Calculated properties

Formula & Symmetry & Functional & Remark & V/N [A^3/atom] & measured \\
\hline
Sc₄AgZn & No. 123 & r²SCAN+rVV10 & - & 21 & - \\
MgHfN2 & P3m1 & GGA-PBEsol & - & 12 & - \\
LaFeCoB₂ & No. 119 & r²SCAN & - & 13 & - \\
Li₂InGaS₄ & No. 82 & HSE & - & 21 & - \\
CaLaPdAg & No. 6 & optB88-vdW & - & 26 & - \\
BeO₂ & No. 205 & GGA-PBEsol & - & 7 & - \\
PbSnCdSe₃ & No. 5 & HSE & - & 27 & - \\
InGaZnO₄ & No. 8 & r²SCAN & - & 12 & - \\
SrBe₂N₂ & No. 140 & GGA-PBEsol & - & 12 & volume 11.93 Å³/atom (diffraction) \\
Ba4Co4SiGe3 & I4mm & GGA-PBEsol & - & 26 & - \\
Ti3Al & I4/mmm & r²SCAN & - & 17 & Ti3Al (P63/mmc): volume 16.72 Å³/atom (300 K, diffraction) \\
Zn₄SSe₂Te & No. 38 & Stillinger-Weber (force field) & - & 24 & - \\
SrTeH₆ & No. 12 & GGA-PBEsol & doubtful & 21 & - \\
Nb4CoAg2 & Cmmm & DFT-LDA & - & 16 & - \\
CeNbO₄ & No. 88 & GGA-PBEsol & - & 13 & CeNbO4 (C2/c): volume 13.54 Å³/atom (100 K, diffraction) \\
Ge₄Sn & No. 12 & GFN1-xTB (tight binding) & - & 26 & - \\
Ta₄Si₃ & No. 139 & SevenNet-l3i5 (machine-learned potential) & - & 16 & - \\
Ta₃In & No. 123 & r²SCAN & - & 19 & - \\
ThNCl & P4/nmm & HSE & - & 19 & - \\
NaLiTa₂Te₄ & No. 12 & PET-MAD-S 1.6 (machine-learned potential) & - & 24 & - \\
Rh₄Fe & No. 139 & GGA-PBEsol & - & 13 & - \\
Sr₃Pt₄Ge₂ & No. 12 & PET-MAD-S 1.6 (machine-learned potential) & - & 23 & - \\
TaW2B4 & Immm & r²SCAN & - & 10 & - \\
TiNb₂Co₈Al & No. 42 & r²SCAN & - & 12 & - \\
FeCo₂Si & No. 225 & PET-OMat-S (machine-learned potential) & - & 11 & - \\
ScAlGeSe & No. 119 & optB88-vdW & - & 21 & - \\
Mg5Pt6In & Immm & GGA-PBEsol & - & 16 & - \\
UBC & No. 63 & GGA-PBEsol & - & 12 & - \\
cubic perovskite BaMoO₃ & No. 221 & LAK & - & 14 & - \\
Ti₄VGe₃ & No. 140 & GGA-PBEsol & - & 15 & - \\
Ag₃TeSeS₂F & No. 8 & SevenNet-0 (machine-learned potential) & - & 24 & - \\
GeBiSbSe₄ & No. 6 & r²SCAN+rVV10 & - & 27 & - \\